Computed values

DFT-PBEsol run on AgAlO₂ (Pna2₁), -0.5% biaxial strain in the (001) plane finished: strong optical absorption onset E_onset at 10 μm⁻¹ = 3.548 eV, reflectivity at 589 nm = 13.69 %, refractive index at a wavelength of 589 nm = 2.159, k (589 nm) = 0.164, refractive index at a wavelength of 193 nm = 2.075, k (193 nm) = 0.879
PBEsol+DMFT run on Ru₂Al₂Co (R3m) finished: max. long-lived d moment (PM state) = 0.421 μ_B, largest equal-time local magnetic moment of any d shell = 1.593 μ_B, quasiparticle mass enhancement = 1.458
MS0 run on V₂Re₇ (P3̄m1), -2.4% biaxial strain in the (0001) plane finished: density of states within about 0.2 eV of the Fermi energy = 0.711 states/eV per atom
DFT-PBEsol run on Sr6AgPt (R-3) finished: volume = 42.9 Å^3/atom
DFT-HSE06 run on MnTiSb₂ (P3̄m1) finished: heat of formation = -0.42 eV per atom
MACE-MPA-0+D3(BJ) (machine-learned potential) run on C₆H₁₈N₈O₆S₂ (P1̄) finished: volume = 9.5 Å^3/atom; vs measured: volume = 9.19 Å³/atom (100 K, diffraction)
LAK run on ZrGe (F4̄3m) (remark: doubtful: it includes the strain energy of another functional's geometry) finished: ΔE relative to Pnma = 974.2 meV per atom
rev-vdW-DF2 run on Hf3VTe8 (R-3m) finished: volume = 29.4 Å^3/atom